SrB2F8 in C2/m, Zn substituting for B, 1 in 8 / HSE06 hybrid DFT / calculated widest gap near the Fermi level 8.200 eV / calculated gap between filled and empty levels 0.847 eV / net spin moment of the cell 1 μB / largest spin moment on one atom 0.284 μB
orthorhombic Mg<sub>6</sub>CdZnO<sub>8</sub> in No. 65, Sb dopant on a Mg site (Sb<sub>Mg</sub>) (site 2 of 2), 1 out of 12 / DFT-LDA / calculated widest gap near the Fermi level 1.009 eV / calculated gap between filled and empty levels 0.000 eV
rhombohedral Ca<sub>4</sub>IrO<sub>6</sub> in No. 167, Zr dopant on a Ca site (Zr<sub>Ca</sub>) (6-fold site), 1 out of 16 / HSE06 hybrid DFT / calculated widest gap near the Fermi level 2.740 eV / calculated gap between filled and empty levels 1.023 eV / net spin moment of the cell 2 μB / largest spin moment on one atom 0.682 μB
TlSe-type KInS<sub>2</sub>, Si dopant on an In site (Si<sub>In</sub>), 1 out of 8 / DFT (PBEsol) / calculated widest gap near the Fermi level 2.054 eV / calculated gap between filled and empty levels 0.000 eV
orthorhombic InVO<sub>4</sub> in No. 30, neutral vanadium monovacancy (v<sub>V</sub>), supercell size: 24 atoms / HSE06 hybrid DFT (remark: doubtful) / calculated widest gap near the Fermi level 0.945 eV
trigonal RbMgBiCl<sub>6</sub> in No. 149, neutral Li interstitial (Li<sub>i</sub>), supercell size: 27 atoms / HSE06 hybrid DFT / calculated widest gap near the Fermi level 2.220 eV / calculated gap between filled and empty levels 2.031 eV / net spin moment of the cell 1 μB / largest spin moment on one atom 0.469 μB
rhombohedral ScIn<sub>2</sub>AlN<sub>4</sub> in No. 166 / DFT (PBEsol) / calculated widest gap near the Fermi level 1.707 eV / calculated gap between filled and empty levels 1.707 eV
tetragonal MoWO<sub>6</sub> in No. 99, neutral W monovacancy (V<sub>W</sub>), supercell size: 32 atoms / HSEsol (remark: doubtful: the cell's symmetry or starting geometry may have kept it from a lower structure) / calculated widest gap near the Fermi level 1.739 eV / calculated gap between filled and empty levels 0.321 eV
Fr2NaRhF6 in Fm-3m, S substituting for F, 1 in 18 / HISS (remark: doubtful) / calculated widest gap near the Fermi level 2.079 eV / net spin moment of the cell 1 μB / largest spin moment on one atom 0.588 μB
diamond-cubic Ge in No. 227, substitutional Ru (Ru<sub>Ge</sub>), 1 out of 54 / HSE06 hybrid DFT / calculated widest gap near the Fermi level 0.768 eV / calculated gap between filled and empty levels 0.768 eV
monoclinic Ba<sub>2</sub>LaTaO<sub>6</sub> in No. 12, S dopant on an O site (S<sub>O</sub>) (4-fold site), dopant: S, 4.17% / MN15 / calculated widest gap near the Fermi level 5.833 eV / calculated gap between filled and empty levels 5.833 eV
Ca3STe2 in P63/mmc / DD-RSH-CAM / calculated widest gap near the Fermi level 2.909 eV / calculated gap between filled and empty levels 2.909 eV
orthorhombic BaMgTe<sub>2</sub>O<sub>7</sub> in No. 40, Se dopant on an O site (Se<sub>O</sub>) (site 1 of 5), 1 out of 28 / HSE06 hybrid DFT / calculated widest gap near the Fermi level 3.218 eV / calculated gap between filled and empty levels 3.218 eV
rhombohedral Sr<sub>3</sub>Sc<sub>4</sub>O<sub>9</sub> in No. 146, Ca dopant on a Sc site (Ca<sub>Sc</sub>) (site 2 of 4), 1 out of 8 / RS-DDH / calculated widest gap near the Fermi level 4.302 eV / calculated gap between filled and empty levels 1.244 eV / net spin moment of the cell 1 μB / largest spin moment on one atom 0.332 μB
monoclinic Cu<sub>2</sub>CdGeSe<sub>2</sub>Te<sub>2</sub> in No. 5, Ga dopant on a Ge site (Ga<sub>Ge</sub>), 1 out of 4 / HSE06 hybrid DFT / calculated widest gap near the Fermi level 0.730 eV / calculated gap between filled and empty levels 0.000 eV
TiSi2-type RuAl<sub>2</sub> / HSE06 hybrid DFT / calculated widest gap near the Fermi level 0.612 eV / calculated gap between filled and empty levels 0.612 eV; vs experiment: band gap 0.3 eV (polycrystal, 95% dense, Arrhenius fit of resistivity above 500 K)
monoclinic WAlO<sub>4</sub> in No. 12, vanadium dopant on an Al site, 1 out of 8 / HSE06 hybrid DFT / calculated widest gap near the Fermi level 2.092 eV / calculated gap between filled and empty levels 2.092 eV / net spin moment of the cell 2 μB / largest spin moment on one atom 1.643 μB
hexagonal BaHSI in No. 186, Lu dopant on a Ba site (Lu<sub>Ba</sub>), 1 out of 8 / HSE06 hybrid DFT / calculated widest gap near the Fermi level 3.893 eV / calculated gap between filled and empty levels 0.000 eV
rhombohedral K<sub>2</sub>InBiCl<sub>6</sub> in No. 146, neutral In-on-K antisite defect (In<sub>K</sub>) (site 1 of 2), supercell size: 30 atoms / HSE06 hybrid DFT / calculated widest gap near the Fermi level 2.997 eV / calculated gap between filled and empty levels 2.997 eV
cubic In<sub>2</sub>Si<sub>2</sub>O<sub>7</sub> in No. 227, Cd dopant on an In site (Cd<sub>In</sub>), 1 out of 8 / HSE06 hybrid DFT / calculated widest gap near the Fermi level 3.374 eV / calculated gap between filled and empty levels 0.000 eV / net spin moment of the cell 1 μB / largest spin moment on one atom 0.134 μB
tetragonal Rb<sub>2</sub>NiCl<sub>5</sub> in No. 107, Br dopant on a Cl site (Br<sub>Cl</sub>) (site 2 of 2), 1 out of 20 / r2SCAN+rVV10 / calculated widest gap near the Fermi level 0.814 eV / calculated gap between filled and empty levels 0.814 eV
rhombohedral BiAlO<sub>3</sub> / HSE06 hybrid DFT / calculated widest gap near the Fermi level 4.091 eV / calculated gap between filled and empty levels 4.091 eV
monoclinic La<sub>2</sub>Ni<sub>2</sub>O<sub>5</sub> in No. 15, P dopant on an O site (P<sub>O</sub>) (4-fold site), 1 out of 20 / HSE06 hybrid DFT (remark: doubtful: the run may have ended in a false, metastable or unconverged electronic or spin state) / calculated widest gap near the Fermi level 1.707 eV / calculated gap between filled and empty levels 1.707 eV
β-SeO2 in Pmc21, Ir substituting for Se (site 2 of 2), 1 in 8 / TASK / calculated widest gap near the Fermi level 1.448 eV / calculated gap between filled and empty levels 1.448 eV